Calculated properties

At the DFT (PBE) level, RhPt4Ga3 (space group Pbam) shows a cell volume per atom of 15.0 A^3/atom.
According to r2SCAN meta-GGA, MgAuAl (space group P6̄2m) has a cell volume per atom of 17.7 A^3/atom.
At the r2SCAN meta-GGA level, Sc₃Ti₂Pt₃ (space group P6₃/mcm) shows a cell volume per atom of 18.3 A^3/atom.
According to r2SCAN meta-GGA, CdP₄ (space group P2₁/c) has a cell volume per atom of 20.7 A^3/atom. Measurements on it find a volume of 20.67 Å³/atom (diffraction).
According to r2SCAN meta-GGA, CaCu4In (space group F-43m) has a cell volume per atom of 15.5 A^3/atom.
According to r2SCAN meta-GGA, Li4CuZnO4 (space group Pmm2) has a cell volume per atom of 9.5 A^3/atom.
At the r2SCAN meta-GGA level, CsSm₂CuSe₄ (space group Cmcm) shows a cell volume per atom of 28.5 A^3/atom. As measured, it has a volume of 27.88 Å³/atom (diffraction).
At the r²SCAN+rVV10 level, LaBi₂ (space group I4/mmm) shows a cell volume per atom of 33.0 A^3/atom.
At the r²SCAN+rVV10 level, AgBiSn₂Se₄ (space group Cmmm) shows a cell volume per atom of 25.6 A^3/atom.
According to r2SCAN meta-GGA, ordered MgIn₀.₅Al₀.₅S₂ (space group I4̄2m) has a cell volume per atom of 23.3 A^3/atom.
According to r²SCAN+rVV10, KSiBO₄ (space group R3̄m) has a cell volume per atom of 12.1 A^3/atom.
According to r2SCAN meta-GGA, Ba₅Fe₁₁O₂₀(BO₃) (space group P1) has a cell volume per atom of 14.6 A^3/atom.
According to r2SCAN meta-GGA, SrGaBO₄ (space group I4̄) has a cell volume per atom of 12.2 A^3/atom. When SrGaBO4 (Pccn) is measured, the volume is 14.18 Å³/atom (diffraction).
According to r²SCAN+U, La₂FeO₅ (space group P2₁/m) has a cell volume per atom of 15.2 A^3/atom.
At the r²SCAN+U level, FeMo₂O₆ (space group P4̄2₁m) shows a cell volume per atom of 11.1 A^3/atom.
According to r²SCAN+U, Mn₃Ti₃O₈ (space group P2₁/c) has a cell volume per atom of 11.7 A^3/atom.
At the r2SCAN meta-GGA level, ZnNiGa₂S₄ (space group I4̄) shows a cell volume per atom of 18.5 A^3/atom.
At the HSE06 hybrid DFT level, Be₂SiO₄ (space group I4̄) shows a cell volume per atom of 8.5 A^3/atom. Experiment gives Be2SiO4 (R-3) a volume of 8.82 Å³/atom (diffraction).
According to r²SCAN+rVV10, GeVO₄ (space group I4₁md) has a cell volume per atom of 9.5 A^3/atom.
According to DFT (PBE), K2CrSe2 (space group Cmc21) has a cell volume per atom of 29.7 A^3/atom.
At the r2SCAN meta-GGA level, CdPd₂F₆ (space group P2₁/c) shows a cell volume per atom of 14.4 A^3/atom.
According to DFT (PBE), MgCoH₃ (space group Pm3̄m) has a cell volume per atom of 7.2 A^3/atom.
According to r2SCAN meta-GGA, Sc₂VH₆ (space group Immm) has a cell volume per atom of 8.1 A^3/atom.
According to DFT (PBE), Cs₃Tl₂Pb (space group I4/mmm) has a cell volume per atom of 53.4 A^3/atom.
At the r2SCAN meta-GGA level, Ba₃La₂Ge₃ (space group P6₃/mcm) shows a cell volume per atom of 35.3 A^3/atom.
According to r2SCAN meta-GGA, Zr₅In₃Ga (space group P6₃/mcm) has a cell volume per atom of 21.7 A^3/atom.
According to r2SCAN meta-GGA, KLiSO₄ (space group P6₃) has a cell volume per atom of 14.1 A^3/atom. As measured, KLiSO4 (P63) has a volume of 14.12 Å³/atom (diffraction).
At the r2SCAN meta-GGA level, AgAsO₂ (space group C2) shows a cell volume per atom of 16.7 A^3/atom.
At the r²SCANh level, Cs₂Ti(TeO₃)₃ (space group P6₃/m) shows a cell volume per atom of 20.7 A^3/atom.
According to r²SCAN+rVV10, Zr5S9F2 (space group Cm) has a cell volume per atom of 21.5 A^3/atom.
According to r2SCAN meta-GGA, KHf₂O₃F₃ (space group P6̄) has a cell volume per atom of 11.3 A^3/atom.
At the DFT (PBE) level, Ni₄Ga₃Ge (space group R3) shows a cell volume per atom of 12.8 A^3/atom.